Computed values

r²SCANh run on Ag1 O2 Y1 [R3̄m, No. 166] finished: computed smallest direct band-gap energy Eg,dir = 4.23 eV, mass per unit volume = 5.78 g/cm³, E_compound − E_competing phases = -10 meV atom⁻¹
DFT-PBE run on Ni3In2Se2 [R-3m] finished: volume per atom = 18 A^3/atom
DFT-r2SCAN run on B2 Lu3 Re7 [R3̄m, No. 166] finished: volume per atom = 16 A^3/atom
r²SCAN+U run on NaFe2F6 [P1] (remark: the magnetic order is undecided) finished: maximum local magnetic moment = 4.07 μ_B, volume magnetization μ0M = 0.82 T, energy advantage of parallel spin alignment over the best alternative arrangement = 0.0 meV per magnetic atom
r²SCAN+rVV10 run on Be1 O8 Re2 [P3̄m1, No. 164] finished: mass per unit volume = 5.67 g/cm³, E_compound − E_competing phases = 35 meV atom⁻¹, atomisation energy per atom = 5.74 eV atom⁻¹
PBEsol+DMFT at 600 K with U = 6 eV run on Cl6 Mn1 Nb1 [P312, No. 149], u: 6.0, double counting: following, kelvin: 600 finished: magnetic-ion PDOS normalized to the total DOS at the poorer DMFT gap edge (0 when the gap is absent or determined by a wide band) = 73 %
DFT-HSE06 run on Bi1 F2 H1 O1 [P1, No. 1] finished: computed energy band gap = 5.5 eV
DFT-r2SCAN run on Mo1 Na3 S3 [C2/m, No. 12] finished: formation enthalpy = -1.1 eV atom⁻¹
DFT-HSE06 run on Ba2Sr2Ta2O9 [P-3m1] finished: volume per atom = 15 A^3/atom
DFT-PBE run on Co2 Mn3 Ni1 P3 [Amm2, No. 38] finished: mass per unit volume = 7.06 g/cm³, E_compound − E_competing phases = 15 meV atom⁻¹, atomisation energy per atom = 4.70 eV atom⁻¹, electronic density of states at the Fermi level N(EF) = 0.46 per eV per atom
DFT-r2SCAN run on Ca1 O7 S2 [C2, No. 5] finished: formation enthalpy = -1.9 eV atom⁻¹
r²SCAN+rVV10 run on Be1 F4 Pb1 [P2₁/m, No. 11] finished: volume per atom = 14 A^3/atom; vs lab value: Be1 F4 Pb1 (Pnma): volume 12.91 Å³/atom (diffraction)